Simulation summary

We ran DFT-r2SCAN on CePd2In in P63/mmc and found that its density of states within about 0.2 eV of the Fermi energy is 1.258 states/eV per atom, its spin polarisation in the vicinity of the Fermi level is 55.51 % and its highest spin moment of any atom is 0.791 μB. When CePd2In (P63/mmc) is measured, the ordered moment is 0.11 μB (for Ce, In NMR and NQR in the antiferromagnetic state).
We ran DFT-PBEsol on an As substitutional on O (AsO) in rutile tin dioxide (6.25% As substitution) and found that its total spin moment ms of the cell is 0.926 μB and its highest spin moment of any atom is 0.333 μB.
When a P substitutional on N (P_N) (site 7 of 7) in V₂W₆CN₇ in P3m1 (4.76% P substitution) is calculated with r2SCAN-L, the density of states within about 0.4 eV of the Fermi energy is 0.452 states/eV per atom.
We ran HISS on the (100) surface of MnCo5Ga2 in I4/mmm (10.0 Å film) (remark: doubtful: it includes the strain energy of another functional's geometry) and found that its surface energy σ is 1.22 J/m².
We ran r2SCAN+D4 on RbK₄CuSb₂ in R3̄m and found that its average volume per atom is 36.0 Å³ per atom.
We ran DFT-r2SCAN on a (110) film of MgPd2Cu (about 11 Å thick, with Al for the outermost Cu) and found that its density of states within about 0.2 eV of the Fermi energy is 0.353 states/eV per atom.
When Co5Pd4Ni in P3m1 is calculated with DFT-r2SCAN, the a is 2.639 Å and the c lattice constant is 20.98 Å.
We ran DFT-HSE06 on a Ga substitutional on Al (GaAl) in Heusler ScAu₂Al (sublattice concentration 1/8) (remark: doubtful: it includes the strain energy of another functional's geometry) and found that its energy of substitution is 0.31 eV.